DFT results

| Formula | Space group | System | Theory | Remark | Result | experiment |
|---|---|---|---|---|---|---|
| ordered Sn0.5Ge0.25Si0.25 | No. 160 | Bi substitutional on Sn (next to 1 Ge and 3 Si), 1 out of 14 | PBE+D3(BJ) | - | theoretical energy gap between occupied and unoccupied states 0.000 eV | - |
| Bi2In2Ni3 (001) surface | No. 12 | 10.2 Å thick film | vdW-DF-C09 | - | specific surface energy 1.14 J/m² | - |
| Fe3Mn3HfSiGe5 | No. 3 | - | PET-OMat-S (machine-learned potential) | - | shear modulus (VRH average) 85.81 GPa; Young's modulus (Voigt–Reuss–Hill average) 212.7 GPa; maximum phonon frequency at Γ (simulation cell) 346.6 cm⁻¹; alloy formation enthalpy from the P2 parent compounds HfMn3Fe3Ge6 and HfMn3Fe3Si6 20.02 meV per atom; ν (Hill average) 0.240; aggregate compressional wave velocity V_P 5.466 km s⁻¹ | - |
| ordered GaTe0.5Se0.5 | No. 160 | Cl substitutional on Se, doped with 25% chlorine, biaxially strained by -1% in the ordered crystal's own (0001) plane | PBE+D3(BJ) | - | theoretical max. energy gap near E_F 0.301 eV; theoretical energy gap between occupied and unoccupied states 0.000 eV | GaTe0.5Se0.5 (alloy, monoclinic, C2/m): band gap = 1.8 eV (nanostructure, photoluminescence) |
| Ti2NCl (10-10) surface | No. 164 | 5.3 Å thick film | GGA-PBEsol | - | work function Φ 3.38 eV | - |
| Hf3ZrO8 | P-4m2 | Ta substituting for Hf (site 2 of 2), 1 in 12 | r²SCAN | - | net magnetic moment of the simulation cell (spin only) 1 μB; largest local spin magnetic moment μ_spin 0.376 μB | - |
| Al2GaInScN5 | No. 8 | - | PET-OMat-S (machine-learned potential) | - | speed of sound (shear waves, polycrystal) 4.066 km s⁻¹; Debye temperature from elastic constants 579.9 K | - |
| ordered Si0.5Ge0.125Sn0.375 | No. 3 | - | PET-MAD-S 1.6 (machine-learned potential) | - | shear modulus (VRH average) 34.91 GPa; Young's modulus (Voigt–Reuss–Hill average) 88.27 GPa | - |
| ordered Mo0.75W0.25S2 | - | two-dimensional crystal | GGA-PBE | - | valence band maximum below the vacuum level 5.91 eV | - |
| chromium(II) selenide (11-20) surface | No. 194 | 7.4 Å thick film | GGA-PBE | not the ground state; doubtful: it includes the strain energy of another functional's geometry | specific surface energy 0.52 J/m² | - |
| stishovite (silica) | No. 136 | (110) face, 9.0 Å thick film | non-SCC DFTB (tight binding) | - | specific surface energy 0.68 J/m² | SiO2 (amorphous): mean surface energy = 0.26 J/m² (siloxane (Si-O-Si) surface) |
| tetragonal BaO2 | I4/mmm | (001) surface, 10.4 Å film | LDA | doubtful: it includes the strain energy of another functional's geometry | specific surface energy 0.44 J/m² | - |
| Zn3SeTe2 | P3m1 | neutral Se-on-Te antisite (site 2 of 4), 36-atom cell, from the pure elements | GGA-PBEsol | - | energy of formation -0.52 eV | - |
| cesium hexafluorobismuthate (11-20) surface | No. 148 | 4.1 Å thick film | HSE06@PBE | - | EA 5.92 eV | - |
| PtPdSbI (11-20) surface | No. 156 | 4.2 Å thick film | r2SCAN+SOC | - | N(E) within ~0.2 eV of E_F 0.618 states/eV per atom | - |
| WTa (010) surface | No. 67 | 4.6 Å thick film | LDA | doubtful: it includes the strain energy of another functional's geometry | specific surface energy 3.14 J/m² | - |
| beta-tin nitride (0001) surface | No. 176 | 3.5 Å thick film | GGA-PBE | - | valence band maximum below the vacuum level 6.05 eV | Sn3N4 (Fd-3m): ionisation energy = 5.9 eV (film) |
| MoGeSi | I4mm | (100) surface, 9.8 Å film | GGA-PBE | - | N(E) within ~0.2 eV of E_F 0.571 states/eV per atom | - |
| hcp copper (11-20) surface | - | 7.7 Å thick film | GGA-PBE | - | N(E) within ~0.2 eV of E_F 0.386 states/eV per atom | - |
| SnIn3Au2 | No. 160 | neutral antisite Au on the In sublattice (site 1 of 3), supercell of 24 atoms | GGA-PBEsol | - | mean outward displacement of first-shell atoms from the defect site 0.054 angstrom; displacement d_max of the most displaced host atom 0.116 angstrom | - |
| MnNaAs | No. 129 | - | GGA-PBEsol | - | largest local spin magnetic moment μ_spin 3.225 μB | ordered moment = 4.01 μB (powder, for Mn, 14 K, neutron diffraction) |
| Na3AsSe4 (100) surface | No. 114 | 14.8 Å thick film | GGA-PBE | - | ⟨d_NN⟩ 2.598 angstrom; film thickness (nucleus to nucleus) 14.17 angstrom; minimum atomic pair distance r_min 2.335 angstrom | - |
| Al8CuPtW2 | No. 123 | neutral vacant W site (next to 8 Al and 2 Pt), supercell of 24 atoms | GGA-PBEsol | - | N(E) within ~0.4 eV of E_F 0.361 states/eV per atom | - |
| Al6Te3SeS2 | - | two-dimensional crystal | GGA-PBEsol | - | mean in-plane stiffness (2D Young's modulus) 64.81 N/m | - |
| Al2GaInO6 | No. 146 | neutral vacant In site, supercell of 40 atoms | GGA-PBEsol | - | theoretical max. energy gap near E_F 2.957 eV; theoretical energy gap between occupied and unoccupied states 0.000 eV | - |
| Al2In5P6As | No. 44 | - | r²SCAN | - | heat of formation -0.46 eV atom⁻¹ | - |
| ordered Hf0.5Zr0.5N (110) surface | No. 123 | 9.1 Å thick film | GGA-PBE | - | specific surface energy 1.45 J/m² | - |
| KLaC2O6 | Pmn21 | - | GGA-PBE | - | reciprocal of the direction-averaged inverse hole effective mass 2.181 mₑ | - |
| Al4CuRh | No. 97 | neutral antisite Al on the Cu sublattice, supercell of 24 atoms | GGA-PBE | - | N(E) within ~0.4 eV of E_F 0.421 states/eV per atom | - |
| ordered Sb2S1.5Te1.5 | - | Ge substitutional on Sb (next to 1 S) in a sheet, 1 out of 8 | GGA-PBE | doubtful | work function Φ 5.77 eV | - |
| molybdenum digermanide (100) surface | No. 62 | 12.6 Å thick film | LDA | doubtful: it includes the strain energy of another functional's geometry | specific surface energy 2.18 J/m² | - |
| Ag2Pt2Mo3W | No. 6 | - | rev-vdW-DF2 | doubtful: it includes the strain energy of another functional's geometry | heat of formation 0.21 eV atom⁻¹ | - |